DFT results

Formula & Space group & System & Theory & Result & expt. \\
\hline
ordered Hg$_{0.5}$Cd$_{0.5}$Se & No. 160 & - & Stillinger-Weber (force field) & Voigt–Reuss–Hill shear modulus 24.60 GPa; Hill Young's modulus E$_{H}$ 63.84 GPa; stiffness matrix element C11 88.22 GPa; stiffness matrix element C12 36.14 GPa; stiffness matrix element C13 33.36 GPa; stiffness matrix element C33 91.07 GPa & - \\
CsBr & Pm-3m & on the lattice of CsCl & AM05 & Voigt–Reuss–Hill shear modulus 14.43 GPa; Hill Young's modulus E$_{H}$ 36.54 GPa; stiffness matrix element C11 43.57 GPa; stiffness matrix element C12 17.18 GPa; stiffness matrix element C44 15.32 GPa & CsBr (Pm-3m): C11 34.4 GPa (at 4.2 K, on a single crystal), C12 10.3 GPa (at 4.2 K, on a single crystal); unstrained CsBr (cubic, Pm-3m): shear modulus 8.8 GPa (polycrystal, 293 K), Young's modulus 23 GPa (293 K, polycrystal average from single-crystal data) \\
tin tungsten oxide Sn$_{3}$WO$_{8}$ & No. 71 & - & PET-OMAD-S (machine-learned potential) & Voigt–Reuss–Hill shear modulus 74.69 GPa; Hill Young's modulus E$_{H}$ 191.4 GPa; maximum phonon frequency at Γ (simulation cell) 652.8 1/cm; Voigt-Reuss-Hill Poisson ratio ν$_{VRH}$ 0.281; longitudinal wave velocity of the polycrystalline aggregate 5.717 km s⁻¹; polycrystalline shear wave velocity 3.153 km s⁻¹ & - \\
ScInN2 & R-3m & +2.4% biaxial strain in the (10-10) plane & DFT-PBEsol & Voigt–Reuss–Hill shear modulus 94.66 GPa; Hill Young's modulus E$_{H}$ 238.7 GPa; strain energy 15.73 meV/atom; avg. in-plane stress (+ = tension) 8.475 GPa; Voigt-Reuss-Hill Poisson ratio ν$_{VRH}$ 0.261 & - \\
Ti2HfCN2 & I4/mmm & - & PET-OMAD-S (machine-learned potential) & Voigt–Reuss–Hill shear modulus 167.3 GPa; Hill Young's modulus E$_{H}$ 412.2 GPa; stiffness matrix element C11 463.3 GPa; stiffness matrix element C12 182.4 GPa; stiffness matrix element C13 103.4 GPa; stiffness matrix element C33 604.6 GPa & - \\
CdZnSSe & P3m1 & - & DFT-PBEsol & Voigt–Reuss–Hill shear modulus 21.01 GPa; Hill Young's modulus E$_{H}$ 56.47 GPa; stiffness matrix element C11 84.65 GPa; stiffness matrix element C12 45.77 GPa; stiffness matrix element C13 41.92 GPa & - \\
α-Sc & - & - & PET-OMAD-S (machine-learned potential) & Voigt–Reuss–Hill shear modulus 25.23 GPa; Hill Young's modulus E$_{H}$ 64.48 GPa; stiffness matrix element C11 81.87 GPa; stiffness matrix element C12 30.79 GPa; stiffness matrix element C13 32.78 GPa; stiffness matrix element C33 78.96 GPa & shear modulus 29.4 GPa (α, hcp, 300 K), Young's modulus 77.6 GPa (single crystal, Hill average of measured single-crystal constants), C11 98.1 GPa (α, close-packed hexagonal, single crystal, 300 K), C12 45.7 GPa (α, close-packed hexagonal, single crystal, 300 K), C13 29.4 GPa (295 K, measured values compiled by Hearmon), C33 106.2 GPa (single crystal, 300 K) \\
CaGe$_{2}$Si$_{2}$ & No. 164 & - & MACE-MPA-0 (machine-learned potential) & Voigt–Reuss–Hill shear modulus 12.47 GPa; Hill Young's modulus E$_{H}$ 34.81 GPa; stiffness matrix element C11 68.59 GPa; stiffness matrix element C12 63.14 GPa; stiffness matrix element C13 39.16 GPa; stiffness matrix element C33 82.95 GPa & - \\